Computed values

Compound  Symmetry  Case  Functional  Result  observed
orthorhombic Mg3CdF8  Immm, orthorhombic  -  DFT (r2SCAN)  density 3.905 g/cm3; mean nearest-neighbour distance 2.008 angstrom; cell parameter a 6.345 angstrom; b 6.673 angstrom; c-axis lattice parameter 6.776 angstrom; mean bond length at the Mg site for 6-fold coordination 2.013 angstrom  -
trigonal AuCuGa  P3m1, trigonal  -  DFT (r2SCAN)  density 12.10 g/cm3; mean nearest-neighbour distance 2.585 angstrom; cell parameter a 4.308 angstrom; c-axis lattice parameter 2.821 angstrom; average nearest-neighbor distance at the 11-coordinate Ga site 2.792 angstrom  -
cubic Li6AsO5I  F-43m, cubic  -  DFT (r2SCAN)  density 3.436 g/cm3; mean nearest-neighbour distance 1.955 angstrom; cell parameter a 8.551 angstrom  -
trigonal Mg4SnZnO6  P-3m1, trigonal  -  DFT (r2SCAN)  density 5.060 g/cm3; mean nearest-neighbour distance 2.143 angstrom; cell parameter a 3.038 angstrom; c-axis lattice parameter 15.49 angstrom; average nearest-neighbor distance at the 6-coordinate Sn site 2.498 angstrom  -
alpha-TiCr2  -  (001) in-plane biaxial strain of +3%  DFT (r2SCAN)  density 6.192 g/cm3; mean nearest-neighbour distance 2.529 angstrom; shortest Cr nearest-neighbour distance 2.410 angstrom; maximum first-shell Cr–neighbour separation r_max 2.485 angstrom; ε_⊥ (normal to the (001) plane) -3.315 %  -
orthorhombic YSc6GaN8  Cmmm, orthorhombic  -  hybrid DFT (HSE06)  density 4.883 g/cm3; mean nearest-neighbour distance 2.210 angstrom; cell parameter a 6.350 angstrom; b 9.101 angstrom; c-axis lattice parameter 6.359 angstrom; average nearest-neighbor distance at the 6-coordinate Ga site 2.217 angstrom  -
trigonal RbMgSbI6  P312, trigonal  -  DFT (r2SCAN)  density 3.954 g/cm3; mean nearest-neighbour distance 3.031 angstrom; cell parameter a 7.683 angstrom; c-axis lattice parameter 8.158 angstrom; average nearest-neighbor distance at the 2-coordinate I site 2.989 angstrom  -
trigonal Cd2Sn2SSe3  P3m1, trigonal  -  hybrid DFT (HSE06)  density 4.760 g/cm3; mean nearest-neighbour distance 2.693 angstrom; cell parameter a 4.239 angstrom; c-axis lattice parameter 16.39 angstrom; average nearest-neighbor distance at the 4-coordinate Sn site 2.928 angstrom  -
orthorhombic lutetium tantalate  Cmc21, orthorhombic  -  DFT (r2SCAN)  density 8.941 g/cm3; mean nearest-neighbour distance 1.989 angstrom; cell parameter a 3.808 angstrom; b 15.32 angstrom; c-axis lattice parameter 5.349 angstrom; average nearest-neighbor distance at the 9-coordinate Lu site 2.565 angstrom  LuTaO4 (phase not stated): density 9.75 g/cm³
tetragonal Bi2S2Te  I4/mmm, tetragonal  -  DFT (r2SCAN)  density 7.251 g/cm3; mean nearest-neighbour distance 2.935 angstrom; cell parameter a 4.601 angstrom; c-axis lattice parameter 13.19 angstrom; average nearest-neighbor distance at the 4-coordinate S site 2.737 angstrom  -
tetragonal LuBi2O4Cl  P4/mmm, tetragonal  -  DFT (PBEsol)  density 8.955 g/cm3; mean nearest-neighbour distance 2.371 angstrom; cell parameter a 3.817 angstrom; c-axis lattice parameter 8.810 angstrom; average nearest-neighbor distance at the 8-coordinate Lu site 2.330 angstrom  a = 3.823, c = 8.856 Å (powder X-ray diffraction)
Cu3Au-type VPt3  -  +1.5% axial strain in the [001] direction  DFT (r2SCAN)  density 17.75 g/cm3; mean nearest-neighbour distance 2.743 angstrom; shortest V nearest-neighbour distance 2.743 angstrom; maximum first-shell V–neighbour separation r_max 2.770 angstrom; mean ε_trans -0.494 %  -
tetragonal Cu2YGaS4  I-4, tetragonal  -  DFT (r2SCAN)  density 4.131 g/cm3; mean nearest-neighbour distance 2.343 angstrom; cell parameter a 5.430 angstrom; c-axis lattice parameter 11.29 angstrom; average nearest-neighbor distance at the 4-coordinate Y site 2.604 angstrom  -
MnZrF6  R-3  -  DFT (r2SCAN)  density 3.116 g/cm3; mean nearest-neighbour distance 2.025 angstrom; cell parameter a 5.806 angstrom; c-axis lattice parameter 14.25 angstrom; average nearest-neighbor distance at the 6-coordinate Zr site 2.015 angstrom  density 3.18 g/cm³ (hexagonal, LiSbF6 type, X-ray density), a = 5.77, c = 14.14 Å (hexagonal, LiSbF6 type, X-ray powder diffraction)
cubic zinc disulfide  Pa-3, cubic  -  DFT (r2SCAN)  density 4.083 g/cm3; mean nearest-neighbour distance 2.218 angstrom; cell parameter a 5.950 angstrom; S-site bond distance averaged over the first neighbor shell 2.065 angstrom  a = 5.954 Å
Ta2CuCS2  P3m1  -  DFT (r2SCAN)  density 9.521 g/cm3; mean nearest-neighbour distance 2.225 angstrom; cell parameter a 3.354 angstrom; c-axis lattice parameter 8.978 angstrom; Ta-site bond distance averaged over the first neighbor shell 2.323 angstrom  -